Simulation summary

Task: estimate the r²SCAN result for Cu1 Ge3 La2 Ni4 (space group P-4m2).
Answer: bulk modulus 121 GPa

Q: What does r²SCAN give for CuSbS2 (copper antimony disulfide) (space group Cc)?
A: The average volume per atom is 21.6 Å³/atom.
In experiments on CuSbS2 (Pnma), the volume is 20.70 Å³/atom (diffraction).